formula	symmetry	lab value	functional	result
TbPt2Si2	I4/mmm	-	r2SCAN meta-GGA	CIE L* 76; CIELAB red-green coordinate a* -3; CIELAB b* 7; chroma C* 8
PdSb2	Pa-3	-	r2SCAN meta-GGA	bulk modulus 96 GPa
orthorhombic Ba4Ir2O10Ru	Cmc2_1, orthorhombic	-	r2SCAN meta-GGA	elastic modulus c11 179 GPa; elastic modulus c12 75.0 GPa; elastic modulus c13 74.4 GPa; elastic modulus c22 192 GPa; elastic modulus c23 79.4 GPa; elastic modulus c33 153 GPa
rhombohedral CaIn4S8Sn	R3m, rhombohedral	-	r2SCAN+rVV10	C_abs/V of a small sphere in water (400–700 nm) 3.3 μm²/μm³; C_abs/V of a small sphere in water (700–1350 nm) 1.6 μm²/μm³
orthorhombic BaO6Pb2Sr	Pmc2_1, orthorhombic	-	r2SCAN meta-GGA	nearest-neighbour bond length d(Pb–O) 2.16 Å; nearest-neighbour bond length d(Sr–O) 2.53 Å; nearest-neighbour bond length d(Ba–O) 2.64 Å
orthorhombic CuLaO3	Pnma, orthorhombic	CuLaO3 (P4/mmm): volume = 11.59 Å³/atom (diffraction)	r2SCAN meta-GGA	volume 11 Å³ per atom
hexagonal Co3Si2Zr	P6/mmm, hexagonal	-	r2SCAN meta-GGA	C_abs/V of a small sphere in water (400–700 nm) 16 μm²/μm³; C_abs/V of a small sphere in water (700–1350 nm) 5.6 μm²/μm³
monoclinic B3Ga2Li2O9Rb	P2/c, monoclinic	-	HSE06 hybrid DFT	theoretical minimum direct band gap 5.93 eV; theoretical E_g (with SOC) 5.82 eV
MgZn13	Fm-3c	-	r2SCAN meta-GGA	plasma frequency 4.76 eV; v_F,rms 10.2 ×10⁵ m/s; ρλ 23.3 ×10⁻¹⁶ Ω m²
orthorhombic BeO4Zn3	Pmn2_1, orthorhombic	-	r2SCAN meta-GGA	m_h* (∥ a) 1.1 mₑ; m_h* (∥ b) 2.4 mₑ; c-axis hole effective mass 3.2 mₑ
Mg5InSn3	P63/mcm	-	r2SCAN meta-GGA	V_zz at the In nucleus -3.72 ×10²¹ V/m²; In quadrupolar asymmetry parameter η_Q 0.00; absolute value of the nuclear quadrupole coupling constant of indium 69.5 MHz; highest-frequency In NQR line 11.6 MHz; V_zz at the Sn nucleus -8.68 ×10²¹ V/m²; Sn quadrupolar asymmetry parameter η_Q 0.30
hexagonal CRuTi	P-62m, hexagonal	-	r2SCAN meta-GGA	saturation magnetic polarisation J_s 0.030 T; spin polarisation at the Fermi level 9 %
cubic C3O9Sc2	I2_13, cubic	-	r2SCAN meta-GGA	average net Bader charge per Sc atom 2.19 e; average net Bader charge per C atom 2.40 e; average net Bader charge per O atom -1.29 e
monoclinic FeSc4Zn	C2/c, monoclinic	-	r2SCAN meta-GGA	scandium 3d density of states at the Fermi energy per eV per scandium atom 0.71; iron 3d density of states at the Fermi energy per eV per iron atom 0.57; zinc 3d density of states at the Fermi energy per eV per zinc atom 0.012
monoclinic PbPuRb2S4	P2/m, monoclinic	-	r2SCAN+rVV10 shifted to the HSE06 gap	long-wavelength limit of the optical refractive index n_∞ 2.49; clamped-ion dielectric permittivity ε(∞) 6.18; refractive index at 589 nm 2.45; Δn(λ → ∞) 0.381; optical birefringence at 589 nm 0.305; absorption threshold for vertical transitions at α = 1 μm⁻¹ 1.39 eV
monoclinic Br2Cl2Zr	P2/c, monoclinic	-	r2SCAN+rVV10 shifted to the HSE06 gap	refractive index n_b at 589 nm 2.01; index of refraction for a-polarized light (589 nm) 2.07; refractive index at 589 nm normal to the ab plane 2.08